Calculated properties

formula & space group & case & method & remark & result & observed \\
\hline
RbZnCO3F & P-6m2 & - & LDA & doubtful & hole mass (harmonic mean over directions) 2.318 m_e & - \\
ScAlN$_{2}$ & P4/mmm, No. 123 & (100) biaxial strain, ε = +1.6% & HSE06 & - & calculated band gap 1.8 eV & - \\
CoAgZn$_{2}$ & P4/mmm, No. 123 & (001) biaxial strain, ε = -0.5% & GGA-PBE & without LO-TO splitting & top optical phonon 228 cm⁻¹ & - \\
ScGaAl$_{2}$O$_{6}$ & R3, No. 146 & - & HSE03 & - & calculated band gap 6.3 eV & - \\
hexagonal La$_{2}$O$_{3}$ & - & +2.25% biaxial strain parallel to (0001), zero out-of-plane strain & r²SCAN & - & calculated band gap 4.1 eV & unstrained La2O3 (P-3m1): band gap = 6.0 eV (indirect, approximate) \\
CrFeO$_{3}$ & R32, No. 155 & (11$\bar{2}$0) biaxial strain, ε = +1.5% & GGA-PBE & - & strain normal to the (11-20) plane -1.343 % & - \\
BaSrZr$_{2}$O$_{6}$ & Amm2, No. 38 & - & HSE06 & - & calculated smallest direct gap 5.169 eV & - \\
Pt$_{3}$PdGeSi$_{3}$ & Pm, No. 6 & +3% biaxial strain parallel to (100), zero out-of-plane strain & r²SCAN & - & density of states within about 0.2 eV of the Fermi level 0.270 states/eV per atom; energy relative to the unstrained cell 30.06 meV/atom; mean in-plane stress, positive in tension 9.706 GPa & - \\
HfWTi$_{2}$O$_{8}$ & Imm2, No. 44 & -1.6% [010] uniaxial strain & r²SCAN & - & largest spin moment on one atom 1.152 μB; energy relative to the unstrained cell 3.463 meV/atom; uniaxial stress, positive in tension -5.993 GPa & - \\
HgZnS$_{2}$ & Cm, No. 8 & (001) biaxial strain, ε = -0.8% & GLLB-SC & - & hole mass (harmonic mean over directions) 0.299 m_e & - \\
Sb & Pm-3m & - & r2SCAN+D3(BJ) & - & volume 29 Å³ per atom & volume = 31.55 Å³/atom (diffraction) \\
TiTa & P$\bar{3}$m1, No. 164 & - & GGA-PBE & doubtful: it includes the strain energy of another functional's geometry & energy of formation 0.2 eV per atom & - \\
GaTe & - & atomically thin sheet & r2SCAN+D3(BJ) & - & electron affinity 3.7 eV & - \\
Na$_{2}$ZnSiO$_{4}$ & Pc, No. 7 & (001) biaxial strain, ε = +1.2% & GGA-PBE & - & calculated band gap 3.1 eV & - \\
WMoS2Se2 & P-6m2 & - & GW (G0W0 from PBE) & doubtful & calculated band gap 1.1 eV & WMoS2Se2 (alloy, P63/mmc): optical gap = 1.74 eV (nanostructure, UV-Vis absorbance) \\
AgGaS$_{2}$ & R3m, No. 160 & - & GGA-PBEsol & without LO-TO splitting & top optical phonon 370 cm⁻¹ & AgGaS2 (I-42d): highest zone-centre phonon = 368 cm⁻¹ (a transverse E mode) \\
Si$_{3}$GeO$_{8}$ & Pmm2, No. 25 & - & GGA-PBE & - & energy of formation -2.3 eV per atom & - \\
3C-SiC & - & - & HSE06@PBE & - & calculated band gap 2.3 eV & band gap = 2.3 eV (β, sphalerite, 298 K) \\
TaNbO$_{4}$ & Cmmm, No. 65 & - & SevenNet-l3i5 (machine-learned potential) & - & lowest optical phonon at the zone centre (negative if imaginary) 102.3 cm⁻¹ & - \\
In$_{2}$AlN$_{3}$ & P$\bar{3}$m1, No. 164 & - & GGA-PBE & - & volume 11 Å³ per atom & - \\
InGaPSb & R3m, No. 160 & -2.4% [0001] uniaxial strain & GGA-PBE & - & volume 28 Å³ per atom & - \\
Ni$_{4}$SiGe$_{3}$ & Pm, No. 6 & +3% biaxial strain parallel to (001), zero out-of-plane strain & GGA-PBE & - & density of states within about 0.2 eV of the Fermi level 0.328 states/eV per atom; energy relative to the unstrained cell 23.25 meV/atom; mean in-plane stress, positive in tension 8.568 GPa & - \\
AlN & F-43m & - & GW (G0W0 from PBE) & - & calculated band gap 4.7 eV & band gap = 5.34 eV (zincblende) \\
AuAg$_{2}$In & Fm$\bar{3}$m, No. 225 & external pressure of 6 GPa & SCAN & - & density of states within about 0.2 eV of the Fermi level 0.253 states/eV per atom; mean Fermi velocity 13.98 10⁵ m/s & - \\